First-principles data

rVV10 gives C10H6Cl2N2S2 (P-1) (2 GPa) a cell volume per atom of 11.1 Å³/atom. In experiments on C10H6Cl2N2S2 (P-1) at ambient pressure, the volume is 12.72 Å³/atom (153 K, diffraction). PBEsol+DMFT predicts that Mn3Pt7 (C2/m) (-3% uniaxial deformation along [010]) has a largest screened d-shell local moment in the paramagnetic phase of 3.943 Bohr magnetons and a max. d-shell μ_inst of 4.046 Bohr magnetons. r²SCAN gives O4SeTe (Ima2) ((100)-plane biaxial strain: -3%) a unit cell dimension a of 6.765 angstrom, a unit-cell parameter b of 12.17 angstrom, a cell parameter along the c axis of 4.297 angstrom, a density ρ of 5.078 g/cc, a mean nearest-neighbour (NN) spacing of 1.777 angstrom and a min. Te–1NN distance of 1.908 angstrom. In experiments on unstrained O4SeTe (Cc), the density is 4.927 g/cm³ (X-ray diffraction). GGA-PBEsol predicts that Cu4Ni2Pd (P-1) has a formation energy from the elements of 0.00 eV per atom. ωB97X gives C6H5N3OS (P21) (6 GPa) a calculated VBM–CBM gap of 7.81 eV. MS2 predicts that PdSeSr (I41md) has a cell volume per atom of 23.4 Å³/atom. r²SCAN predicts that HfPd2Ti2Zr (I4/mmm) (I4/mmm ordered phase, 100% dissimilar pairs) has a cell volume per atom of 17.8 Å³/atom. GGA-PBEsol gives CrI6LiRb2 (P-3m1) (remark: doubtful) an average electron effective mass of 0.95 m_e. optPBE-vdW gives Ag2Cl6NaSc (R3) (6 GPa) a harmonic average of the effective mass of holes over crystal directions of 3.422 m_e. r²SCAN predicts that C2InSiZr4 (P-6m2) has a formation energy from the elements of -0.87 eV per atom. r²SCAN predicts that BaCaMo2O8 (I-4) has an optical absorption threshold at 10 per micron of 4.427 eV, a spectral reflectance at 589 nm of 13.46 %, a refractive index at a wavelength of 589 nm of 2.159, an extinction coefficient κ (λ = 589 nm) of 0.000, a refractive index at a wavelength of 193 nm of 2.098 and an extinction coefficient κ (λ = 193 nm) of 0.621. HSE gives Bi2HgO4 (C2/m) (remark: doubtful) a harmonic average of the effective mass of holes over crystal directions of 3.480 m_e. GGA-PBEsol gives Fe6Ge4Si2Ti (P6/mmm) (-1.5% uniaxial deformation along [1-100]) (remark: doubtful) an average transverse strain of 0.391 %. LDA predicts that Se3Sn (P4/nmm) has a calculated VBM–CBM gap of 0.00 eV. HSE gives NiAs-type CrS (P63/mmc) (in the unit cell of TiS) a calculated VBM–CBM gap of 0.00 eV. GFN1-xTB (tight binding) gives Pb4STe3 (R-3m) (+3% biaxial strain in the (0001) plane) a cell volume per atom of 28.6 Å³/atom. GGA-PBEsol gives NbSbSc2 (Ama2) a formation energy from the elements of -0.38 eV per atom. r²SCAN predicts that CuFeSi (P63/mmc) (remark: not the ground state; doubtful) has a lowest optical-branch frequency at the BZ center (negative for an imaginary mode) of -54.48 cm-1. GGA-PBEsol predicts that Ge2O7Sr3 (I4/mmm) has an average electron effective mass of 0.35 m_e. MEAM (force field) gives CoFe3Ni8 (C2/m) a lowest optical-branch frequency at the BZ center (negative for an imaginary mode) of 128.5 cm-1. GGA-PBEsol gives AgHg2InS4 (Pmn21) a cell volume per atom of 24.6 Å³/atom. LDA predicts that A15 Nb3Si (Pm-3n) (+2.4% uniaxial deformation along [001], cell otherwise fixed) has a N(E) within ~0.2 eV of EF of 1.283 states/eV per atom. MACE-MPA-0 (machine-learned potential) gives C4Nb2TaW (R3m) (R3m ordered phase, 10% dissimilar pairs) a total energy with respect to the R3m configuration with 20% unlike-atom pairs of 8.222 meV per atom. r²SCAN predicts that CdCu2Sc4Zn (R-3m) ((0001)-plane biaxial strain: +1.5%) has a cell volume per atom of 19.0 Å³/atom. HSE predicts that Co4HfZr (P-3m1) (remark: doubtful: the cell isn't fully relaxed) has a magnetic moment per atom of 1.04 μB per atom. HSE predicts that Al4CuLa2Pt (Amm2) has a calculated VBM–CBM gap of 0.00 eV. SevenNet-l3i5 (machine-learned potential) gives LaPtRhSi2 (P4/nmm) a bulk modulus of 140 GPa. r2SCAN+D4 gives C2H5F6N2Bi (P21/c) a static dielectric constant of 5.4. MACE-MPA-0 (machine-learned potential) gives Ni6Al5Pb (Cmmm) a formation energy from the elements of -0.41 eV per atom. BLYP gives Lu2O (P-3m1) a cell volume per atom of 19.3 Å³/atom. LDA predicts that stannite Cu2MnS4Sn (I-42m) has a magnetic moment per atom of 0.59 μB per atom. In experiments on it, the saturation moment per atom is 0.5875 μB (in a saturating field, 1.4 K, vibrating-sample magnetometry). HSE predicts that C6HfSi2Ti3 (P3m1) has a calculated VBM–CBM gap of 1.35 eV.